Task: estimate the optPBE-vdW result for Ga5P2AsBi2 (space group C2).
Answer: volume 26.1 Å³/atom

Q: What does r²SCAN give for VCu (space group Pm-3m)?
A: The volume is 12.6 Å³/atom.

Task: estimate the HSE result for RhPdZnGa (space group Cmm2).
Answer: volume 13.8 Å³/atom

Q: What does optB88-vdW give for Y2InGaN4 (space group Amm2)?
A: The volume is 16.2 Å³/atom.

Task: estimate the GGA-PBEsol result for Zn2GeSiP4 (space group I-42m).
Answer: volume 19.2 Å³/atom

Q: What does GGA-PBEsol give for Ti2CoAl2 (space group I4mm)?
A: The volume is 14.3 Å³/atom.

Task: estimate the HSE result for Al2C3N6 (space group R-3c).
Answer: volume 10.7 Å³/atom

Task: estimate the HISS result for IrPd (space group R-3m).
Answer: volume 14.1 Å³/atom

Q: What does BEEF-vdW give for TaMo4 (space group P-1)?
A: The volume is 16.3 Å³/atom.

Task: estimate the HSE result for Pb4SnSe2Te3 (space group R3m).
Answer: volume 32.0 Å³/atom

Task: estimate the rev-vdW-DF2 result for Na3BiS4 (space group I-42m).
Answer: volume 30.4 Å³/atom

Task: estimate the r2SCAN+rVV10 result for AlBN2 (space group Pm).
Answer: volume 9.4 Å³/atom

Task: estimate the SCAN+rVV10 result for SiTe (space group Cmc21).
Answer: volume 28.6 Å³/atom

Task: estimate the vdW-DF-cx result for LiZrPdAl (space group F-43m).
Answer: volume 15.9 Å³/atom

Q: What does r²SCAN give for KRhSe2 (space group P-3m1)?
A: The volume is 23.1 Å³/atom.

Task: estimate the GGA-PBEsol result for RuCoNiAl3 (space group P4mm).
Answer: volume 12.1 Å³/atom

Task: estimate the r2SCAN+SOC result for Zr3C2 (space group P-3m1).
Answer: volume 15.7 Å³/atom

Q: What does rev-vdW-DF2 give for Cs2KIrBr6 (space group Fm-3m)?
A: The volume is 35.0 Å³/atom.

Task: estimate the CHGNet 0.3.0 (machine-learned potential) result for MgSe (space group P42/mnm) (+0.8% biaxial strain in the (100) plane).
Answer: volume 27.7 Å³/atom

Q: What does MS1 give for BeHF (space group I212121) (biaxially strained by -1% in the (100) plane)?
A: The volume is 10.6 Å³/atom.

Q: What does r2SCAN+D3(BJ) give for SrMg2P2O8 (space group R-3)?
A: The volume is 11.0 Å³/atom.

Task: estimate the TM result for TiAgB (space group Cmcm) (biaxially strained by -2.4% in the (100) plane).
Answer: volume 12.1 Å³/atom

Q: What does r²SCAN give for CaZnAl (space group Imma)?
A: The volume is 20.2 Å³/atom.

Experiment gives HgSe (F-43m) a volume of 28.07 Å³/atom (diffraction).
Task: estimate the GGA-PBEsol result for zinc-blende HgSe.
Answer: volume 28.8 Å³/atom

Experiment gives unstrained HgTe (F-43m) a volume of 33.70 Å³/atom (diffraction).
Q: What does optPBE-vdW give for zinc-blende HgTe (uniaxial strain ε = +3% along [111])?
A: The volume is 37.9 Å³/atom.

Task: estimate the GGA-PBEsol result for LaYPtRh (space group Amm2).
Answer: volume 22.2 Å³/atom

Task: estimate the GGA-PBEsol result for YSc2AlN4 (space group R-3m) (at 9 GPa).
Answer: volume 10.8 Å³/atom

Task: estimate the PET-OMat-S (machine-learned potential) result for chalcopyrite ZnSiAs2 (space group I-42d).
Answer: volume 22.2 Å³/atom

Q: What does PET-OMat-S (machine-learned potential) give for K6O2S (space group P-31m)?
A: The volume is 31.7 Å³/atom.

Q: What does HISS give for Ti10PbSi (space group C2/m)?
A: The volume is 17.0 Å³/atom.

Task: estimate the r2SCAN+D3(BJ) result for Al4NPAs2 (space group P-42m).
Answer: volume 18.1 Å³/atom

Task: estimate the MACE-MPA-0 (machine-learned potential) result for Ga3AlSb3As (space group Pm).
Answer: volume 28.3 Å³/atom